First-principles data

Crystal & Symmetry & System & Method & Remark & Highest optical phonon frequency at Γ [cm^-1] & expt. \\
\hline
theta-aluminum oxide & - & +1% axial strain along [010] at fixed cross-section & DFT-PBE & without LO-TO splitting & 797 & unstrained Al2O3 (corundum, R-3c): highest zone-centre phonon 751 cm⁻¹ (ceramic, Raman backscattering) \\
ordered AlTe₀.₂₅Se₀.₅S₀.₂₅ & P3m1, No. 156 & - & SevenNet-0+D3(BJ) (machine-learned potential) & without LO-TO splitting & 472 & - \\
ordered In₀.₂₅Ga₀.₂₅Al₀.₅P & P3m1, No. 156 & - & DFT-PBEsol & without LO-TO splitting & 440 & - \\
ordered In₀.₅Al₀.₅P₀.₅Sb₀.₅ & Pmm2, No. 25 & shear strain of +1.5% between the [010] and [100] directions & DFT-PBE & without LO-TO splitting & 350 & - \\
SnGeSe2 & R-3m & +1.2% uniaxial strain along [11-20] & PET-OMat-S (machine-learned potential) & without LO-TO splitting & 149 & - \\
ordered Zn₀.₅Cd₀.₅CO₃ & R-3, No. 148 & - & DFT-PBEsol & without LO-TO splitting & 1395 & - \\
ordered Ge₀.₇₅Si₀.₂₅ & R-3m, No. 166 & biaxial ε∥ = +1.5%, (0001) plane & Tersoff (force field) & without LO-TO splitting & 492 & - \\
GdN & Fm-3m & - & DFT-PBEsol & doubtful: the result may have an error that comes from the set-up or the analysis; without LO-TO splitting & 158 & - \\
Na₆AsPO₈ & P23, No. 195 & - & SevenNet-0 (machine-learned potential) & without LO-TO splitting & 960 & - \\
BiSbSeTe₂ & R3m, No. 160 & - & PET-OMat-S+D3(BJ) (machine-learned potential) & without LO-TO splitting & 171 & - \\
ZrSiC₂ & P6₃mc, No. 186 & - & DFT-PBE & without LO-TO splitting & 784 & - \\
ordered PbS₀.₅Se₀.₅ & - & ultrathin sheet, uniaxially strained in-plane by +2%, normal to a shortest lattice vector & PET-OMat-S (machine-learned potential) & without LO-TO splitting & 237 & - \\
CaH₂O₂ & - & ultrathin sheet, isotropic in-plane strain of +1.5% & DFT-PBEsol & without LO-TO splitting & 3775 & - \\
zinc-blende scandium nitride & F-43m, No. 216 & - & DFT-PBE & without LO-TO splitting & 484 & ScN (Fm-3m): highest zone-centre phonon 340.7 cm⁻¹ (film, spectroscopic ellipsometry) \\
Ni₂PdPt & C2/m, No. 12 & - & SevenNet-0 (machine-learned potential) & without LO-TO splitting & 242 & - \\
antimony(III) telluride (Sb₂Te₃) & R-3m, No. 166 & -4.5% biaxial strain parallel to (0001), zero out-of-plane strain & MACE-MPA-0+D3(BJ) (machine-learned potential) & without LO-TO splitting & 183 & unstrained Sb2Te3 (rhombohedral layered tetradymite type, R-3m): highest zone-centre phonon 165.3 cm⁻¹ (single crystal, 300 K, Raman spectroscopy) \\
AlCuI₄ & - & ultrathin sheet, isotropic in-plane strain of -0.5% & PBE+D3(BJ) & without LO-TO splitting & 304 & - \\
MoNbS₂Se₂ & P3m1, No. 156 & - & GFN1-xTB (tight binding) & without LO-TO splitting & 355 & - \\
ordered W₀.₅Mo₀.₅Te₂ & P-6m2, No. 187 & - & DFT (LDA) & without LO-TO splitting & 294 & - \\
zinc-blende cadmium sulphide & - & - & DFT-PBE & without LO-TO splitting & 217 & CdS (F-43m): highest zone-centre phonon 246 cm⁻¹ (film, 4.1 nm, 100 K, in situ resonant Raman) \\
Hf₂In₂O₇ & C2/m, No. 12 & - & DFT-PBEsol & without LO-TO splitting & 910 & - \\
wurtzite ZnO & P63mc & -1.5% uniaxial strain along [11-20] & PET-OMat-S+D3(BJ) (machine-learned potential) & without LO-TO splitting & 533 & unstrained ZnO (P63mc): highest zone-centre phonon 551.7 cm⁻¹ (single crystal, 10 K, inelastic neutron scattering) \\
calcium bromide chloride (CaBrCl) & P2/m, No. 10 & biaxial ε∥ = +1.2%, (001) plane & DFT-PBEsol & without LO-TO splitting & 230 & - \\
ordered In₀.₇₅Ga₀.₂₅Se₀.₇₅S₀.₂₅ & P3m1, No. 156 & under an applied pressure of 4 GPa & rVV10 & without LO-TO splitting & 280 & - \\